First-principles data

* Sc3InS6 in C2, temperature: 600: r2SCAN lattice thermal conductivity in its best direction at 600 K by the Boltzmann equation in r2SCAN 1.44 W/(m K), mean lattice thermal conductivity with one isotope of each element at 600 K by the Boltzmann equation in r2SCAN 1.20 W/(m K), share of the heat-carrying phonons' scattering that is by four-phonon collisions at 600 K by the Boltzmann equation in r2SCAN 10.7 %, free path beyond which half of the heat is carried at 600 K by the Boltzmann equation in r2SCAN 22.0 nm, lattice thermal conductivity along a at 600 K by the Boltzmann equation in r2SCAN 1.18 W/(m K), lattice thermal conductivity along b at 600 K by the Boltzmann equation in r2SCAN 0.99 W/(m K)
* Ti4Al2CO in Pmma: r2SCAN formation energy -1.23 eV/atom
* Sr7Pb3N2 in Cmmm, (010) slab: r2SCAN surface energy 0.64 J/m2
* AlSiTe3 in P-31m: r2SCAN+rVV10 density 4.99 g/cm³, energy above competing phases -15 meV/atom, cohesive energy 3.54 eV/atom
* rocksalt SnP in Fm-3m: the Boltzmann equation for a metal (r2SCAN, scaled by Ziman's formula, with PBEsol's spin-orbit correction) phonon-limited resistivity at 77 K by Ziman's formula in r2SCAN, with any correction for spin-orbit coupling 1.16 μΩ cm
* Ba4PdO6 in R-3c: HSE06 calculated band gap 2.90 eV
* Li3VS4 in I-42m: r2SCAN density 2.02 g/cm³, energy above competing phases 17 meV/atom, cohesive energy 3.90 eV/atom
* N2O in Pnma, (201) slab: r2SCAN+rVV10 surface energy 0.09 J/m2
* Mg2IrSn in P63/mmc: r2SCAN width of the hyperbolic range of photon energy 0.01 eV, chroma C* 8, lightness L* 75, redness a* 1, yellowness b* 8, least plasma energy over polarisations 2.43 eV
* Ag3BO3 in R32: r2SCAN volume 13.4 Å³/atom [observed: volume = 13.59 Å³/atom (diffraction)]
* La2MgMnO6 in P2_1/c, (112) slab: r2SCAN+U surface energy 1.38 J/m2
* YAgS2 in R3m, (10-14) slab: r2SCAN+rVV10 surface energy 0.55 J/m2
* Sc5Ga2Sb in Cmcm, (112) slab: r2SCAN+rVV10 work function 3.78 eV
* Ta2MnFe3 in P6_3/mmc, (20-23) slab: r2SCAN surface energy 2.95 J/m2
* Bi2O2Se in I4/mmm, (101) slab: r2SCAN surface energy 0.45 J/m2
* sudburyite (PdSb): r2SCAN bulk modulus 115 GPa
* SnH4 in C2/c: the Bethe-Salpeter equation (on r2SCAN's bands) binding energy of the lowest singlet exciton by the Bethe-Salpeter equation 1.152 eV, height of the lowest singlet exciton above the lowest triplet 1049.1 meV, best-polarised oscillator strength of the first bright exciton 12.6 per nm³, total oscillator strength of the first bright exciton 4.21 per nm³, separation of the lowest singlet from the first that isn't dark 5 meV, height of the first bright exciton above the lowest singlet 5 meV
* AgGaCr4S8 in F-43m: r2SCAN magnetic moment 0.00 μB/atom
* MgZr2 in R-3m: rev-vdW-DF2 volume 23.0 Å³/atom
* calcium ferrite-type SrIn2O4, (001) slab: r2SCAN+rVV10 surface energy 1.42 J/m2
* Sr2FeAlO6 in P4/mmm: r2SCAN+U largest atomic moment 3.17 μB, magnetisation 0.44 T, size of the spin polarisation at Fermi level 43 %, lead of parallel spins over the best other order 12 meV per magnetic atom
* pyrite-type MgSe2 in Pa-3: r2SCAN+rVV10 lattice thermal conductivity in its best direction at 300 K by the Boltzmann equation in r2SCAN 7.40 W/(m K)
* YMgCd in P-62m, (30-31) slab: r2SCAN surface energy 1.12 J/m2
* zinc-blende GaAs in F-43m, (100) surface: r2SCAN+rVV10 surface energy 1.11 J/m2 [observed: GaAs (F-43m): surface energy = 0.87 J/m² ((110) face, fracture energy, fracture experiments)]